Ba4PtO6 (R-3c): calculated and measured properties

Lattice constant a
- calculated, DFT-PBEsol: 10.21 Å
- calculated, DFT-HSE06: 10.23 Å
- calculated, DFT-r2SCAN: 10.24 Å
- measured: 10.21 Å (K4CdCl6 type)

Lattice constant c
- calculated, DFT-PBEsol: 12.68 Å
- calculated, DFT-r2SCAN: 12.7 Å
- calculated, DFT-HSE06: 12.65 Å
- measured: 12.617 Å (K4CdCl6 type)

Volume
- calculated, DFT-PBEsol: 17.34 Å³/atom
- calculated, DFT-HSE06: 17.4 Å³/atom
- calculated, DFT-r2SCAN: 17.5 Å³/atom
- calculated, r²SCAN0: 17.23 Å³/atom
- calculated, SevenNet-l3i5 (machine-learned potential): 18.25 Å³/atom
- calculated, r²SCAN+rVV10: 17.21 Å³/atom
- calculated, DFT-PBE: 18.03 Å³/atom
- measured: 17.26 Å³/atom (diffraction)